{"formula": "KThAsSe", "sg": "R3m", "xc": "r2SCAN meta-GGA", "volume [Å³/atom]": 31.8}
{"formula": "α-Sr3(PO4)2", "sg": "R-3m", "measured": "volume = 12.69 Å³/atom (diffraction)", "xc": "r2SCAN meta-GGA", "volume [Å³/atom]": 12.8}